DFT results

crystal & symmetry & system & theory & remark & result & experimental value \\
\hline
Cs$_{4}$O$_{7}$V$_{2}$ & #12 & - & r2SCAN+rVV10, at 300 K with vibrations & - & r2SCAN volume at 300 K including vibrational effects 21.73 Å^3/atom & - \\
Fe8Al2Si & C2/m & - & r2SCAN & - & E$_{f}$ -0.17 eV per atom & - \\
Ba$_{2}$InSe$_{5}$Y & #36 & - & HSE06 & - & calculated minimum direct band gap 2.04 eV & band gap = 2.31 eV (powder, diffuse reflectance) \\
MgNiO$_{7}$P$_{2}$ & #5 & (110) surface & r2SCAN+U & - & γ$_{surf}$ 0.60 J/m² & - \\
InRbTe$_{2}$ & #140 & - & HSE06+D3 & - & E$_{f}$ -0.86 eV per atom & - \\
CaDy$_{3}$Mn$_{4}$Si$_{4}$ & #99 & - & r2SCAN & 4f moments left out & maximum local magnetic moment 3.60 μ_B; saturation magnetic polarisation J$_{s}$ 0.00 T; absolute DOS spin polarization at E$_{F}$ 0.00 %; energy of the lowest non-ferromagnetic order relative to the ferromagnetic state -177 meV per magnetic atom & - \\
BiSb4Te7 & P-3m1 & - & optB86b-vdW & - & V/N 32.7 Å^3/atom & - \\
CuGaGeTe$_{4}$ & #82 & - & r2SCAN & - & shear modulus 23 GPa; Young's modulus (Y) 56 GPa & - \\
ZrVO4 & P2/c & - & r2SCAN+DMFT at 600 K with no U on the anions, paramagnetic, at long wavelengths & - & n(ω→0) from DMFT 2.67 & - \\
rutile F$_{2}$Fe & - & - & r2SCAN+U & - & thermal-conductivity-weighted median phonon mean free path Λ$_{50}$ at 300 K (Boltzmann transport, r2SCAN with Hubbard U) 15.1 nm; relative weight of four-phonon processes in the scattering of heat-conducting phonons at 300 K (r2SCAN+U Boltzmann transport) 15.1 % & - \\
O$_{9}$V$_{3}$Zr & #15 & - & r2SCAN+U & without LO-TO splitting & highest-frequency Γ mode without LO–TO splitting 1018 cm⁻¹ & - \\
ordered Hg$_{0.25}$Cd$_{0.75}$S & #215 & - & Boltzmann equation in r2SCAN+rVV10 & - & Wigner coherence term as a fraction of the total lattice thermal conductivity at 300 K (r2SCAN, Boltzmann transport) 5.93 %; ratio of maximum to minimum directional lattice thermal conductivity at 300 K from the Boltzmann transport equation with the r2SCAN functional 1.00; worst-direction phonon thermal conductivity k$_{ph}$ at 300 K (Boltzmann transport, r2SCAN) 2.01 W m⁻¹ K⁻¹; average phonon linewidth-to-frequency ratio at 300 K from the Boltzmann transport equation with r2SCAN 2.54 %; direction-averaged lattice thermal conductivity κ$_{L}$ at 300 K from dispersion-corrected r2SCAN 2.01 W m⁻¹ K⁻¹ & - \\